First-principles data

compound & space group & case & functional & remark & result & measured \\
\hline
rock-salt GaP & Fm-3m & at 1.5 GPa & LDA & - & density of states within about 0.2 eV of the Fermi level 0.516 states/eV per atom; mean Fermi velocity 8.473 10⁵ m/s; enthalpy relative to the P63/mmc structure -278.0 meV/atom & - \\
SnGeO4 & P2_1/c, monoclinic & -1.6% biaxial strain in the (001) plane & GGA-PBEsol & - & energy relative to the unstrained cell 7.182 meV/atom; mean in-plane stress, positive in tension -7.435 GPa & - \\
rhombohedral GeTe & - & - & LDA & doubtful: it includes the strain energy of another functional's geometry & energy of formation -0.08 eV per atom & formation enthalpy = -33.5 kJ/mol \\
ZnGeAs2 & P-4m2 & - & r²SCAN & - & volume 22.6 Å³ per atom & ZnGeAs2 (I-42d): volume = 22.40 Å³/atom (diffraction) \\